DFT results

compound, symmetry, method, remark, top optical phonon [cm⁻¹], experimental value
SrMg2CrN4, Pmn21, DFT-r2SCAN, without LO-TO splitting, 898, -
HgZn3Se4, Pmn21, r²SCAN+rVV10, without LO-TO splitting, 228, -
Ca2TeSe, R-3m, r²SCAN+rVV10, without LO-TO splitting, 242, -
α-quartz BeF2, P3121, DFT-r2SCAN, without LO-TO splitting, 878, -
LiScPdGe, F-43m, DFT-r2SCAN, without LO-TO splitting, 379, -
Mo5As4, I4/m, DFT-r2SCAN, without LO-TO splitting, 323, -
BaB4Se7, Pmn21, DFT-r2SCAN, without LO-TO splitting, 672, -
Sr2FeGe2O7, P21212, r²SCAN+U, without LO-TO splitting, 851, -
SrZn2As2, P-3m1, DFT-r2SCAN, without LO-TO splitting, 193, -
AgAlS2, Pna21, DFT-r2SCAN, without LO-TO splitting, 462, -
Ca3Mn2V3O12, Ia-3d, r²SCAN+U, has imaginary modes; without LO-TO splitting, 854, -
CaIn2P2, P63/mmc, DFT-r2SCAN, without LO-TO splitting, 304, -
(VO)2F4·3H2O, C2/c, r²SCAN+U+rVV10, without LO-TO splitting, 3514, -
Cs2S, P63/mmc, r²SCAN+rVV10, has imaginary modes; without LO-TO splitting, 159, -
monoclinic Dy2O3, -, DFT-r2SCAN, without LO-TO splitting, 622, "Dy2O3 (Ia-3): highest zone-centre phonon 589 cm⁻¹ (powder, Raman)"
Ba3TeO6, R-3, DFT-r2SCAN, without LO-TO splitting, 664, -